DFT results

Compound & Symmetry & Case & Method & V/N [Å³ per atom] & measured \\
\hline
CsCl-type TiCu & - & CsCl-type input structure & EAM (force field) & 14.7 & TiCu (P4/mmm): volume = 14.08 Å³/atom (diffraction) \\
rhombohedral MnBi2P2I2 & R-3m & (0001)-plane biaxial strain: -1.5% & LDA & 25.1 & - \\
tetragonal In3GaTe4 & I422 & - & optB88-vdW & 33.0 & - \\
alpha-cesium chloride & - & (001)-plane biaxial strain: +1% & PET-OMat-S (machine-learned potential) & 37.9 & unstrained CsCl (Pm-3m): volume = 35.04 Å³/atom (diffraction) \\
rhombohedral Nd2Li3Ag & R-3m & +1% uniaxial deformation along [0001] & PET-OMat-S (machine-learned potential) & 23.3 & - \\
orthorhombic Hf3Nb5N8 & Fmm2 & (001)-plane biaxial strain: -3% & PBEsol & 10.3 & - \\
orthorhombic MnNi & Amm2 & +3% uniaxial deformation along [010] & PBEsol & 10.9 & unstrained MnNi (P4/mmm): volume = 11.89 Å³/atom (diffraction) \\
cubic TaAlCo4 & F-43m & - & PBEsol & 11.7 & - \\
tetragonal Sr2HfSnO6 & I4/m & - & AM05 & 13.5 & - \\
orthorhombic EuPd2Si & Pnma & - & PBE+U & 19.1 & - \\
monoclinic AlB4N3As2 & Cm & under 3 GPa pressure & rev-vdW-DF2 & 12.2 & - \\
orthorhombic sodium hydroxide & Pbcm & - & r2SCAN+D4 & 9.3 & NaOH (P21/m): volume = 10.98 Å³/atom (diffraction) \\
In & I4/mmm & -1.5% biaxial strain in the (001) plane & PBE & 27.6 & unstrained In (I4/mmm): volume = 26.02 Å³/atom (diffraction) \\
trigonal ScBP2 & P3m1 & - & LDA & 15.3 & - \\
orthorhombic Ti2GeSi3 & C222 & - & PET-OMat-S (machine-learned potential) & 14.6 & - \\
trigonal SnMoTe4 & P3m1 & - & vdW-DF-C09 & 27.6 & - \\
monoclinic Ga2Al3P5 & C2 & - & LDA & 19.9 & - \\
InGaP2 & P-4m2 & - & PBE & 23.6 & - \\
orthorhombic TaTi2Al6 & C222 & under 10 GPa pressure & PET-MAD-S 1.6 (machine-learned potential) & 15.1 & - \\
trigonal Mg2CdZnO4 & P3m1 & (11-20)-plane biaxial strain: +2.4% & PET-OMat-S (machine-learned potential) & 13.7 & - \\
perovskite SrTaNO2 & I4/mcm & - & MACE-MPA-0 (machine-learned potential) & 13.4 & - \\
ThIr5 & P6/mmm & - & PBEsol & 17.3 & volume = 17.51 Å³/atom (diffraction) \\
orthorhombic Sr2SnS4 & Ama2 & +2% uniaxial deformation along [100] & r²SCAN & 27.5 & unstrained Sr2SnS4 (Ama2): volume = 26.61 Å³/atom (diffraction) \\
orthorhombic PZT 50/50 & Pmm2 & - & MACE-MPA-0 (machine-learned potential) & 14.7 & - \\
rhombohedral HgGeSb2 & R3m & +0.8% uniaxial deformation along [0001] & PBEsol & 31.7 & - \\
orthorhombic BaCaHf2O6 & Pmm2 & under 6 GPa pressure & PBEsol & 13.5 & - \\
tetragonal Ba3SnTi2O9 & P4/mmm & (100)-plane biaxial strain: +1% & CHGNet 0.3.0 (machine-learned potential) & 13.8 & - \\
Heusler FeCo2In & Fm-3m & under 9 GPa pressure & LDA & 11.9 & FeCo2In (Fm-3m) at ambient pressure: volume = 11.67 Å³/atom (diffraction) \\
berlinite aluminum phosphate & P3_121 & (0001)-plane biaxial strain: +1% & PET-MAD-S 1.6+D3(BJ) (machine-learned potential) & 12.9 & unstrained AlPO4 (P3221): volume = 12.88 Å³/atom (298 K, diffraction) \\
rhombohedral Pb7S4Se3 & R-3m & -1% uniaxial deformation along [11-20] & SevenNet-0 (machine-learned potential) & 28.3 & - \\
monoclinic Ga5AlN6 & Cm & - & vdW-DF-C09 & 11.4 & - \\
rhombohedral In3AlP4 & R3m & - & GFN1-xTB (tight binding) & 25.1 & - \\